{"formula": "rhombohedral Ga5Al3N8", "sg": "R3m, No. 160", "xc": "PBEsol", "remark": "without LO-TO splitting", "top zone-centre optical mode [1/cm]": 811}
{"formula": "hexagonal MoN2", "sg": "P-6m2, No. 187", "xc": "PBEsol", "remark": "doubtful: two programs disagree under PBEsol", "phonon thermal conductivity along the c-axis at 300 K [W/m-K]": 175.3}
{"formula": "rhombohedral Hg3Zn2Se5", "sg": "R3m, No. 160", "xc": "r²SCANh", "computed bandgap [eV]": 0.4}
{"formula": "rhombohedral HfHgS2", "sg": "R-3m, No. 166", "xc": "PET-OMAD-S (machine-learned potential)", "elastic stiffness c11 [GPa]": 85.54, "elastic stiffness c12 [GPa]": 10.50, "elastic stiffness c13 [GPa]": -3.44, "elastic stiffness c33 [GPa]": 25.41, "elastic stiffness c44 [GPa]": -0.50}
{"formula": "ScSi2", "sg": "P6/mmm", "case": "on the lattice of YSi2", "xc": "HSE06", "density of electronic states g(E) within roughly 0.2 eV on either side of the Fermi level [states/eV per atom]": 0.592, "Fermi-surface average of vF [10⁵ m/s]": 6.500}
{"formula": "orthorhombic AlB2PAs2", "sg": "Imm2, No. 44", "case": "at 5 GPa", "xc": "r²SCAN", "lowest ω_opt(Γ) (< 0 if imaginary) [1/cm]": 153.1, "directionally averaged lattice thermal conductivity κL at 300 K [W/m-K]": 119.9, "average lattice thermal conductivity of the isotopically pure crystal at 300 K [W/m-K]": 121.1}
{"formula": "CeFeGe3", "sg": "I4mm", "case": "-1% uniaxial strain along [001]", "xc": "PBEsol", "E(ε) − E(0) [meV/atom]": 0.823, "uniaxial stress (+ tensile, − compressive) [GPa]": -1.350}
{"formula": "NiAuSn", "sg": "I4/mmm", "xc": "vdW-DF3-opt1", "atomic volume [A^3/atom]": 17}
{"formula": "monoclinic ZrTiS6", "sg": "Pm, No. 6", "case": "+1.8% shear strain between [010] and [001]", "xc": "r²SCAN+D3(BJ)", "E(ε) − E(0) [meV/atom]": 0.418, "shear stress [GPa]": 0.376}
{"formula": "tetragonal Y4Ti4Pb3Ge", "sg": "I4mm, No. 107", "xc": "PET-OMat-S (machine-learned potential)", "G_VRH [GPa]": 36.11, "Hill-averaged Young's modulus [GPa]": 92.56, "elastic stiffness c11 [GPa]": 146.1, "elastic stiffness c12 [GPa]": 22.19, "elastic stiffness c13 [GPa]": 41.70, "elastic stiffness c33 [GPa]": 132.5}
{"formula": "tetragonal Au2HgGeTe4", "sg": "I-42m, No. 121", "case": "-1% uniaxial strain along [100]", "xc": "PBEsol", "lowest ω_opt(Γ) (< 0 if imaginary) [1/cm]": 18.42}
{"formula": "tetragonal MgZnSe2", "sg": "P-4m2, No. 115", "xc": "HSE03", "computed minimum direct energy gap [eV]": 2.664}
{"formula": "InGa3Te3Se", "sg": "P3m1", "case": "-1.5% biaxial strain in the (0001) plane", "xc": "r²SCAN+D3(BJ)", "atomic volume [A^3/atom]": 30}
{"formula": "tetragonal B7N5P2", "sg": "I-4m2, No. 119", "case": "at 20 GPa", "xc": "GFN1-xTB (tight binding)", "atomic volume [A^3/atom]": 7}
{"formula": "trigonal Se", "sg": "P3121", "case": "-1% biaxial strain in the (10-10) plane", "xc": "rev-vdW-DF2", "atomic volume [A^3/atom]": 25, "observed": "unstrained Se (P3221): volume 27.10 Å³/atom (diffraction)"}
{"formula": "rhombohedral SrCa3N2F2", "sg": "R-3m, No. 166", "xc": "DD-r²SCANH", "computed bandgap [eV]": 3.6}